DFT results

Ge2Si5 [Cm], neutral Ge-on-Si antisite (site 2 of 10), 42-atom cell; GFN1-xTB (tight binding); theoretical largest energy gap near the Fermi level: 0.393 eV; theoretical energy of the lowest unoccupied state relative to the highest occupied state: 0.393 eV
MnP-type NiSi(001) [Pnma], 11.2 Å thick layer; WC (remark: doubtful: it includes the strain energy of another functional's geometry); E_surf: 2.2 J m-2
NbTaO5 [Pmm2], neutral Nb vacancy, 28-site supercell; DFT-PBE; average outward displacement of the defect's nearest neighbors: -0.133 angstrom; largest displacement magnitude among host-lattice atoms: 1.294 angstrom
monoclinic KO3Cl(010), 11.2 Å thick layer; DFT-r2SCAN; mean nearest-neighbour distance: 1.732 angstrom; slab thickness d between the centres of the outermost atoms: 10.62 angstrom; minimum distance between any two atoms: 1.474 angstrom
W3GeSi5 [Fmm2]; DFT-PBEsol (remark: doubtful: it includes the strain energy of another functional's geometry); formation enthalpy: -0.3 eV/atom
Re2C [P63/mmc]; DFT-r2SCAN; D(E) averaged from about 0.4 eV below to about 0.4 eV above E_F: 0.250 states/eV per atom
Ni3CoHf6Si6 [Cm]; optB88-vdW; theoretical energy band gap: 0.0 eV
γ-AlLiO2(001), 9.4 Å thick layer; HSE06@PBE; theoretical smallest direct gap: 5.451 eV
Ta5As4 [I4/m]; PET-OMAD-S (machine-learned potential); cell volume per atom: 18 Å^3/atom; vs measured: volume 18.29 Å³/atom (diffraction)
InAlGa2O6 [R3], neutral interstitial H atom, 40-site supercell, all Δμ = 0 relative to the elemental phases; DFT-PBE (remark: doubtful: it includes the strain energy of another functional's geometry); defect formation enthalpy ΔH_f: 2.2 eV
pyrite-type OsS2 [Pa-3], P substituting for S, 1 in 32; DFT-r2SCAN; a-axis length: 5.644 angstrom; mean distance between the dopant and its 4 nearest neighbours: 2.322 angstrom; atomic volume change ΔΩ/Ω_0: 0.284 %
Ga2Tl2SeTe3 [Cmcm]; DFT-PBE; formation enthalpy: -0.4 eV/atom
ScLi2SbS4 [C2/m]; vdW-DF; cell volume per atom: 20 Å^3/atom
ZrHfAl4C5 [Cm], substitutional Ge on the Al site (site 2 of 4), sublattice concentration 1/12; RPBE; D(E) averaged from about 0.4 eV below to about 0.4 eV above E_F: 0.093 states/eV per atom
NbTa2C3 [P-3m1]; DFT-PBE; cell volume per atom: 11 Å^3/atom
wurtzite MgO [P63mc], (10-10) surface, 11.4 Å film; DFT-PBEsol; ionisation energy: 5.5 eV; vs measured: MgO (Fm-3m): ionisation energy 6.7 eV (MIES)
rhombohedral LaAlO3 [R-3c]; DFT-r2SCAN; cell volume per atom: 11 Å^3/atom; vs measured: volume 10.85 Å³/atom (diffraction)
Mg3CaH8 [Immm], neutral Mg vacancy (site 2 of 2), 24-site supercell, all Δμ = 0 relative to the elemental phases; optB86b-vdW (remark: doubtful: it includes the strain energy of another functional's geometry); defect formation enthalpy ΔH_f: 3.3 eV
Pt3PdGe2Si2 [Pm]; vdW-DF-cx (remark: doubtful: it includes the strain energy of another functional's geometry); E_mix (ref. Pt2GeSi and Pd2GeSi, both Pmn21): -11.77 meV/atom
Al8P3As5 [Cm], neutral Al vacancy (site 5 of 8), 32-site supercell, all Δμ = 0 relative to the elemental phases; PBE+D3(BJ) (remark: doubtful: it includes the strain energy of another functional's geometry); defect formation enthalpy ΔH_f: 4.7 eV
zinc-blende CdS(110) [F-43m], 8.4 Å thick layer; DFT-PBE; E_surf: 0.3 J m-2
PbBaS2 [R-3m], substitutional Sb on the S site, sublattice concentration 1/14; DFT-PBEsol; theoretical largest energy gap near the Fermi level: 1.224 eV; theoretical energy of the lowest unoccupied state relative to the highest occupied state: 0.000 eV
PdPtSe4(001) [P21/c], 5.9 Å thick layer; DFT-PBEsol; mean nearest-neighbour distance: 2.376 angstrom; slab thickness d between the centres of the outermost atoms: 4.644 angstrom; minimum distance between any two atoms: 2.369 angstrom
δ-WN [P-6m2], substitutional C on the N site, sublattice concentration 1/18; DFT (LDA) (remark: doubtful: it includes the strain energy of another functional's geometry); substitutional energy: 0.5 eV